{"formula": "orthorhombic Sb (antimony)", "sg": "Cmce", "expt.": "Sb (α, R-3m): density 6697 kg/m³, or 6.697 g/cm³ (298 K)", "xc": "r2SCAN+D4", "density [g/cm³]": 6.25, "energy above competing phases [meV/atom]": 40, "states at Fermi level [per eV per atom]": 0.07}
{"formula": "cubic copper tungsten oxide Cu3WO6", "sg": "Pa-3", "expt.": "volume 11.75 Å³/atom (diffraction)", "xc": "r2SCAN+U", "volume [Å³ per atom]": 11.8}
{"formula": "triclinic aluminum bismuth phosphide Al5BiP4", "sg": "P1", "case": "treated as non-magnetic", "xc": "r2SCAN+rVV10", "volume [Å³ per atom]": 22.3}
{"formula": "LiV7As8", "sg": "C2/m", "case": "(001) surface", "xc": "DFT (r2SCAN)", "surface energy [J/m²]": 1.20}